First-principles data

Crystal  Symmetry  Theory  B$_{0}$ [GPa]  measured
CsScS$_{2}$ (cesium scandium sulfide)  R-3m  r2SCAN+rVV10  53  -
CaMgGe2O6  C2/c  r2SCAN  106  -
sodium disilicate  Pbcn  r2SCAN  47  -
Lu$_{2}$ZrO$_{5}$ (lutetium zirconium oxide)  P-1  r2SCAN  170  -
Cu$_{2}$CdSiSeS$_{3}$  Cm  r2SCAN+rVV10  81  -
LaAl  Cmcm  r2SCAN  55  -
hexagonal niobium disilicide  -  r2SCAN  184  bulk modulus = 191.5 GPa (single crystal, resonant ultrasound spectroscopy)
Dy2Ir2Be  C2/c  r2SCAN  127  -
tetragonal UCl4F  I4/m, #87  r2SCAN+rVV10  16  -
CaYb$_{2}$O$_{4}$ (calcium ytterbium oxide)  Pnma  r2SCAN  120  -
Hf$_{7}$Se (hafnium selenide)  Fm-3m  r2SCAN  104  -
orthorhombic barium chloride  -  r2SCAN  33  bulk modulus = 47.2 GPa
double perovskite Ba2MnMoO6  Fm-3m  r2SCAN+U  133  -
GaGe$_{2}$Sb  R3m  r2SCAN+rVV10  62  -
Sc3GaO  Pm-3m  r2SCAN  113  -
Sr$_{6}$VO$_{8}$ (strontium vanadium oxide)  Fm-3m  r2SCAN  98  -